Computed values

La-Sc-Zn compound LaSc5Zn4 [P4/mmm] by r²SCAN => hyperbolic bandwidth 0.00 eV, mean interband ε″ (800–2500 nm) 24
Cs2TlZrOF5 [I4mm] by r2SCAN shifted to the HSE06 gap => direct absorption edge (α = 1 μm⁻¹) 5.62 eV, calculated absorption onset relative to the band gap 0.27 eV, direct absorption edge (α = 10 μm⁻¹) 5.82 eV, 589 nm absorption coefficient due to k-conserving transitions 0.00 per μm, limiting efficiency of a 0.5-micrometre-thick solar cell based on the direct absorption spectrum 0.0 %
Ag-Al compound AgAl4 [I4/mmm] by r²SCAN => interband ε2 at 0.5 eV 132, interband ε2 at 0.75 eV 101, interband ε2 at 1 eV 61, interband ε2 at 1.25 eV 36, interband ε2 at 1.5 eV 36, interband ε2 at 2 eV 32
CaSr2SbO6 [P2_1/c] by r²SCAN => formation energy -2.53 eV/atom
Ca-Zn-In compound Ca2Zn3In [Cm] by r²SCAN => calculated band gap 0.00 eV
TlInC2O6 [C2/c] by r²SCAN => Pugh ratio (K/G) 3.19, longitudinal speed of sound 3.83 km s⁻¹, transverse sound velocity 1.80 km s⁻¹, vm 2.03 km s⁻¹, θD 255 K, amorphous limit of the lattice thermal conductivity 0.74 W/m·K
Sr2Ca5Sn3N2 [Cmmm] by r²SCAN => interband ε2 at 3 eV 11, interband ε2 at 5 eV 5.6
Ba8Au3N (barium gold nitride) [C222] by r²SCAN => volume per atom 45.9 A^3/atom
C2H6NiO6 [P2_1/c] by r2SCAN+U+rVV10 => total magnetic moment per atom 0.00 μB per atom
InScSeS [R3m] by r²SCAN => 11 component of the elastic stiffness tensor in Voigt notation 78.9 GPa, 12 component of the elastic stiffness tensor in Voigt notation 20.6 GPa, 13 component of the elastic stiffness tensor in Voigt notation 10.0 GPa, 33 component of the elastic stiffness tensor in Voigt notation 51.5 GPa, 44 component of the elastic stiffness tensor in Voigt notation 11.9 GPa, 14 component of the elastic stiffness tensor in Voigt notation -1.0 GPa
LaSe2 (lanthanum selenide) [P4/nmm] by HSE06 => calculated band gap 0.00 eV; vs lab value: LaSe2 (P21/c): band gap 1.06 eV (film, optical transmission)
CuZnPu2O8 (copper zinc plutonium oxide) [Cmmm] by r²SCAN => spontaneous magnetization 0.24 T
ZnCsBP2O8 [P-1] by r²SCAN => bulk modulus K 35 GPa
austinite CaZnAsO5H by r2SCAN with spin–orbit coupling => energy separation of the spin-split valence bands 1 meV, conduction-band spin splitting Δc 0.00 meV
KRb2SbS4 [I-42m] by r2SCAN with spin–orbit coupling => energy separation of the spin-split valence bands 0.00 meV, conduction-band spin splitting Δc 0.00 meV
Fe-Pd-Al compound FePd6Al [Cmmm] by r²SCAN => electronic density of states at the Fermi level N(EF) 0.46 per eV per atom
Cs2NpCl4F2 [C2/m] by r2SCAN+rVV10 => electron band mass 20.00 m0
Ca-Au-Bi compound CaAuBi2 [I4/mmm] by r2SCAN+rVV10 => intensity reflection coefficient at 450 nm 60 %, intensity reflection coefficient at 550 nm 60 %, intensity reflection coefficient at 633 nm 60 %, intensity reflection coefficient at 650 nm 60 %
Cs2PbC2O6 [R-3m] by r²SCAN => average atomic basin volume of cesium from Bader analysis 32.8 Å³, average atomic basin volume of lead from Bader analysis 22.2 Å³, average atomic basin volume of carbon from Bader analysis 3.6 Å³, average atomic basin volume of oxygen from Bader analysis 16.6 Å³
ZnK2Si4O10 [P2_12_12_1] by r²SCAN => DOS effective mass md* of the conduction band 0.50 m0, effective conduction band density of states (300 K) 9e+18 cm^-3, gap to the next-higher conduction band 0.67 eV, valence-band hole effective mass 21 m0, density-of-states mass md* for holes 17 m0, effective density of states for holes at T = 300 K 1.7e+21 cm^-3
Mg-Ag-Au compound Mg3Ag2Au [P4/mmm] by r²SCAN => distance between the nearest magnesium and gold atoms 2.82 angstrom, distance between the nearest magnesium and silver atoms 2.86 angstrom
Nb-Rh-Pt compound Nb2RhPt9 [P4/mmm] by r²SCAN => electronic density of states at the Fermi level N(EF) 0.62 per eV per atom
Cs3SbTe4 [I-43m], recoil-free γ-ray resonance absorption by antimony-121 by r2SCAN+rVV10 => isomer shift (IS) at the Sb site relative to InSb 0.59 mm/s, Sb quadrupole coupling constant 0.00 mm/s
Nb8Co2RhSb4 (niobium cobalt rhodium antimonide) [I-42m] by r²SCAN => magnitude of CQ(Sb) 83.2 MHz, highest Sb NQR frequency 24.9 MHz
Au8In2Sb (gold indium antimonide) [C2/m] by r²SCAN => real part of the dielectric function at 633 nm -17, imaginary relative permittivity (2nk) at 633 nm 22
SrRuSb2 (strontium ruthenium antimonide) [P4/nmm] by r2SCAN+rVV10 => magnitude of CQ(Ru) 30.6 MHz, highest Ru NQR frequency 9.18 MHz
Zn-Ga-Al compound Zn2Ga2Al3 [C2/m] by r²SCAN => electronic density of states at the Fermi level N(EF) 0.34 per eV per atom
Mn2Al4Si5O18 [Cccm] by HSE06 => calculated band gap 5.30 eV
In4CdSb4S [R3m] by r2SCAN+rVV10 => interband ε2 at 0.5 eV 1.9, interband ε2 at 0.75 eV 1.7, interband ε2 at 1 eV 2.1, interband ε2 at 1.25 eV 2.6, interband ε2 at 1.5 eV 3.9, interband ε2 at 2 eV 11
Sc-Mg-Pt-Ag compound ScMgPtAg [F-43m] by r²SCAN (remark: metallic, and in good metals electrons carry most of the heat) => Pugh ratio (K/G) 2.89, longitudinal speed of sound 4.28 km s⁻¹, transverse sound velocity 2.08 km s⁻¹, vm 2.34 km s⁻¹, θD 268 K, amorphous limit of the lattice thermal conductivity 0.69 W/m·K
LaRu2In2B (lanthanum ruthenium indium boride) [P4/mmm] by r²SCAN => absorption cross section per unit volume of a small sphere in water from 400 to 700 nm 14 μm²/μm³, absorption cross section per unit volume of a small sphere in water from 700 to 1350 nm 6.3 μm²/μm³
α-KHF2 [I4/mcm] by r2SCAN with spin–orbit coupling => energy separation of the spin-split valence bands 0.00 meV, k-linear spin-splitting coefficient of the valence band 0.00 eV Å, conduction-band spin splitting Δc 0.00 meV, linear spin-splitting coefficient of the conduction band 0.00 eV Å